Computed values

HSE gives a (110)-oriented Ni4Zn surface (I4/m, tetragonal) (3.9 Å film) (remark: doubtful: the cells may be in different spin or electronic states, so their differences needn't come from the stated change) a magnetic moment per atom of 0.73 Bohr magnetons per atom. HSE predicts that a (001) thin film of NiSiW (about 10 Å thick (on the ordered crystal's own axes), with Co for the outermost W) has a magnetic moment per atom of 0.28 Bohr magnetons per atom. GGA-PBEsol gives Cr2ILiO6 (R3, rhombohedral) a magnetic moment per atom of 0.60 Bohr magnetons per atom. vdW-DF2 predicts that the (100) surface of VAlO3 (P21/m) (14.7 Å film) (remark: not the ground state) has a magnetic moment per atom of 0.40 Bohr magnetons per atom. GGA-PBEsol predicts that a (11-20)-oriented CoNi surface (P-6m2, hexagonal) (4.9 Å film) has a magnetic moment per atom of 1.30 Bohr magnetons per atom. HSE gives a (010)-oriented AlCo3Mn2 surface (Cmmm, orthorhombic) (11.9 Å film) a magnetic moment per atom of 1.91 Bohr magnetons per atom. r²SCAN predicts that a (001)-oriented CrRu2 surface (C2/m, monoclinic) (6.0 Å film) (remark: doubtful) has a magnetic moment per atom of 0.55 Bohr magnetons per atom. r²SCAN predicts that the (110) surface of Sc5MnCu4 (P4/mmm) (9.0 Å film) has a magnetic moment per atom of 0.27 Bohr magnetons per atom. r²SCAN predicts that a (100)-oriented MnRuScSi2 surface (I-4m2, tetragonal) (7.7 Å film) has a magnetic moment per atom of 0.59 Bohr magnetons per atom. GAM predicts that Rb2TiF5 (Immm) has a magnetic moment per atom of 0.12 Bohr magnetons per atom. SOGGA predicts that Pd7Ni5 (C2/m) has a magnetic moment per atom of 0.51 Bohr magnetons per atom. BEEF-vdW gives CdGdPd (P-62m, hexagonal) a magnetic moment per atom of 2.40 Bohr magnetons per atom. In the lab, it shows a net moment of 2.43 μB/atom (give or take 0.1, in a field of 5 T, at 4.2 K, by magnetisation measurements).